α-Pb3V2O8 (C2); DFT (r2SCAN); volume 15.3 Å³/atom; vs measured: Pb3V2O8 (R-3m): volume = 16.27 Å³/atom (diffraction)
Au5In (P6322); DFT (r2SCAN); shear modulus 17 GPa; Young's modulus 48 GPa
tetragonal MgBe2N2 (I4/mmm); r2SCAN+rVV10; formation energy -0.82 eV/atom
tetragonal K4PtAu2 (I-42d); DFT (r2SCAN); volume 32.8 Å³/atom
K2Ra2V3F12 (P3m1); r2SCAN+U (remark: the magnetic order is undecided); net magnetic moment 0.16 μB/atom
Ra2FeRuO6 (P63mc); r2SCAN+U; net magnetic moment 0.20 μB/atom
rhombohedral Cs2O (R-3m); DFT (PBE); net magnetic moment 0.00 μB/atom
cubic SrSnXe2F6 (Fm-3m); DFT (r2SCAN); net magnetic moment 0.00 μB/atom
orthorhombic C3H3S2Br (Cmcm); r2SCAN+D4; calculated band gap 1.47 eV
monoclinic CrV4O4F2 (P2/m); r2SCAN+U; formation energy -2.27 eV/atom
CdInAlTe4 (Pc); DFT (r2SCAN); calculated band gap 1.77 eV
hexagonal KNbSe2 (P63/mmc); HSE06+D3; formation energy -1.23 eV/atom
monoclinic KCuF4 (P21/c); DFT (r2SCAN); formation energy -2.20 eV/atom
Gd2OSe2 (Pnma); r2SCAN+rVV10; formation energy -2.77 eV/atom
hexagonal CdCr2Se4 (P63mc); DFT (r2SCAN); calculated band gap 0.54 eV; vs measured: CdCr2Se4 (Fd-3m): band gap = 1.16 eV (20 K)
monoclinic Rb2TlLuF6 (Pc); hybrid DFT (HSE06); calculated least direct gap 6.63 eV; density 5.24 g/cm³; energy above competing phases 2 meV/atom
γ-MnS (P63mc); hybrid DFT (HSE06); calculated least direct gap 3.93 eV
Li17Mn7SeO25 (Cm); r2SCAN+U; density 3.94 g/cm³; energy above competing phases 35 meV/atom
monoclinic SrHg(SeO3)2 (P21/c); hybrid DFT (HSE06); calculated least direct gap 4.71 eV
K3Mn2P2F (Imm2); DFT (r2SCAN); formation energy -1.22 eV/atom
TaIrSn (F-43m); DFT (PBE); volume 20.2 Å³/atom
lacunar spinel GaMo4S8 (F-43m); DFT (PBE); formation energy -0.79 eV/atom
tetragonal KNaTl2Te4 (I422); DFT (r2SCAN); net magnetic moment 0.00 μB/atom
monoclinic MgGe2F6 (P21/c); hybrid DFT (HSE06); calculated band gap 6.00 eV
monoclinic Ca2CrRuO6 (P21/c); DFT (r2SCAN); formation energy -2.37 eV/atom
WMoI2Br4 (Pmma); r2SCAN+U; volume 35.8 Å³/atom
PbIBr (Pnma); DFT (r2SCAN); calculated band gap 3.06 eV
chlorothionite (K2Cu(SO4)Cl2); DFT (r2SCAN); formation energy -1.68 eV/atom
rhombohedral NiRhO3 (R-3); r2SCAN+U; formation energy -1.05 eV/atom
rhombohedral NaRuCl6 (R-3m); r2SCAN+rVV10; formation energy -1.01 eV/atom
tetragonal AgBiOS (P4/nmm); DFT (r2SCAN); formation energy -0.71 eV/atom
Th(SeO3)2 (C2/c); r2SCAN+rVV10; formation energy -1.99 eV/atom